First-principles data

| crystal | space group | system | theory | remark | result |
|---|---|---|---|---|---|
| Br1 Cd2 P1 Se2 Zn2 | P-3m1 | - | r²SCAN+rVV10 | - | density 5.59 g/cm3; energy relative to competing phases 120 meV per atom; crystal binding energy relative to isolated atoms 2.60 eV atom⁻¹ |
| Ag1 F2 P1 S1 | P2$_1$/c | - | r2SCAN | - | rigidity modulus 11 GPa; modulus of elasticity in tension 30 GPa |
| Ce1 O4 Th1 | Fd-3m | - | r2SCAN | - | formation energy from the elements -3.95 eV atom⁻¹ |
| Ge3 Mn1 Ti1 W1 Zr3 | Immm | - | r2SCAN | - | average volume per atom 17.6 A^3/atom |
| Hf2VSi2 | P4/mbm | - | r2SCAN | - | average volume per atom 16.5 A^3/atom |
| Cu1 La1 Sb2 | P4/nmm | - | r2SCAN | - | incompressibility 70 GPa |
| CdAl2O4 | Pnma | - | r2SCAN | - | static dielectric constant 12.8 |
| Hf5 S8 Sc1 | C2/m | - | r2SCAN | - | average volume per atom 19.1 A^3/atom |
| Ba$_2$SrH$_4$(CN$_2$) | P4/mbm | - | r2SCAN | - | incompressibility 42 GPa |
| Ba7 Ca8 O16 Sn1 | Pmn2$_1$ | - | r²SCAN0 | - | formation energy from the elements -2.79 eV atom⁻¹ |
| magnesium hafnate | R3c | - | a hybrid's calculation of manganese's light (HSE06 ΔSCF on r²SCAN+U's structure, scaled to measurement) | - | Mn²⁺ photoluminescence (PL) energy 1.75 eV |
| CaWN2 | P21/m | - | r2SCAN | - | calculated E$_g$ 0.00 eV |
| As7 Ba3 La1 Ni8 Si1 | P4mm | - | r2SCAN | - | density 6.75 g/cm3; energy relative to competing phases 88 meV per atom; crystal binding energy relative to isolated atoms 4.34 eV atom⁻¹; Fermi-level density of states 0.65 per eV per atom |
| Ba1 N2 Sn1 | R-3m | - | r2SCAN | - | rigidity modulus 54 GPa; modulus of elasticity in tension 143 GPa |
| Cs3Na9(BO3)4 | Cm | - | r2SCAN | - | rigidity modulus 25 GPa; modulus of elasticity in tension 64 GPa |
| iron monoboride | Cmcm | (111) slab, slab: large | learned potential, on a structure that it relaxed and DFT didn't | - | E$_{ads}$(O) from an ML potential on its own relaxed geometry without DFT relaxation -0.48 eV |
| B1 Br15 F4 Ga1 Rb15 | R3m | - | HSE06 | - | calculated E$_g$ 4.75 eV |
| Li17 N17 Zr9 | R3m | - | r2SCAN | - | net spin moment 0.00 μB per atom |
| La1 Pt2 Si2 | P4/nmm | - | r2SCAN | - | density 10.62 g/cm3; energy relative to competing phases -83 meV per atom; crystal binding energy relative to isolated atoms 6.11 eV atom⁻¹; Fermi-level density of states 0.49 per eV per atom |
| Cu1 La1 Na2 Si5 Sr3 Zn4 | P6$_3$mc | - | r²SCAN+rVV10 | - | rigidity modulus 41 GPa; modulus of elasticity in tension 96 GPa |
| pyrite-type CdSe$_2$ | - | - | G0W0 with spin-orbit coupling | - | calculated E$_g$ 1.61 eV |
| Cu1 In4 Nb5 O20 | P-1 | - | r2SCAN | - | incompressibility 180 GPa |
| Bi1 O3 Tl1 | R-3 | - | vdW-DF3-opt2 | - | average volume per atom 18.9 A^3/atom |
| Ir1 Mg1 Ta1 Zn1 | F-43m | (111) slab | r2SCAN | may be polar | E$_{surf}$ 2.05 J/m² |